DFT (PBEsol) gives HfO2 in P42/nmc an energy of formation of -3.59 eV per atom. In experiments on HfO2 (phase not stated), the formation enthalpy is -271 kcal/mol (298 K).

r2SCAN+rVV10 predicts that orthorhombic Ag1 Ca1 in Cmcm (remark: doubtful: it includes the strain energy of another functional's geometry) has an energy of formation of -0.28 eV per atom. When Ag1 Ca1 (Cmcm) is measured, the formation enthalpy is -56 kJ/mol, or -0.2902 eV/atom (alpha-TlI type, solution calorimetry).